{"formula": "tetragonal Au2Ho2NiSb2", "sg": "P-4m2, No. 115", "xc": "GGA-PBEsol", "mass per unit volume [g cm⁻³]": 11.34, "DOS at the Fermi level [per eV per atom]": 0.45}
{"formula": "trigonal HgNPbZr2", "sg": "P-3m1, No. 164", "case": "(0001) surface", "xc": "r²SCAN", "surface energy γ [J m-2]": 0.09}
{"formula": "rhombohedral F6PbTi", "sg": "R-3m, No. 166", "xc": "r²SCAN", "volume [Å3/atom]": 13.2}
{"formula": "hexagonal 4H-SiC with Al at a doping level of 10^18 cm⁻³ (growth conditions: 1700 °C, anion share 1)", "xc": "Our DFT code (r2SCAN)", "remark": "in holes, at the solubility limit", "base-10 logarithm of the doping limit per cm³": 19.73}
{"formula": "K2Ag3Ca3Br11", "sg": "Cm", "xc": "r2SCAN+rVV10", "mass per unit volume [g cm⁻³]": 4.21, "formation energy ΔE_cp relative to the most competing phases [meV atom⁻¹]": 20, "atomization energy per atom [eV/atom]": 3.44}
{"formula": "tetragonal AlCa6O2Sb", "sg": "P4/mmm, No. 123", "xc": "r²SCAN", "ΔE_f [eV/atom]": -1.70}
{"formula": "Heusler AlCu2Zr", "xc": "GGA-PBE", "ΔE_f [eV/atom]": -0.37}
{"formula": "nickeline (nickel arsenide)", "sg": "P6_3/mmc, No. 194", "xc": "GGA-PBE", "volume [Å3/atom]": 14.5, "lab value": "volume 14.07 Å³/atom (diffraction)"}
{"formula": "tetragonal B2CsIr2", "sg": "I4/mmm, No. 139", "case": "(0 0 1) surface, another termination", "xc": "r²SCAN", "surface energy γ [J m-2]": 0.65}
{"formula": "monoclinic FOPb", "sg": "C2/c, No. 15", "xc": "optB86b-vdW", "calculated E_g^dir [eV]": 0.98}
{"formula": "3-fold coordinated fluorine atom in a 2.1 nm HfO2 dielectric (1.6 nm SiO2 underlayer, +0.25 V dipole)", "xc": "VASP (PBEsol, Makov-Payne)", "binding energy [eV]": 0.000, "log₁₀ of the V_th drift in mV": -0.636, "log₁₀ of the gate current density J_g in A/cm²": -4.65, "common logarithm of the RTN level in µV": 1.86}
{"formula": "VV⁰ in 3C-SiC at (+2, +2, +1.5)% strain", "xc": "ΔSCF r2SCAN", "photon energy of the ZPL [eV]": 0.9409}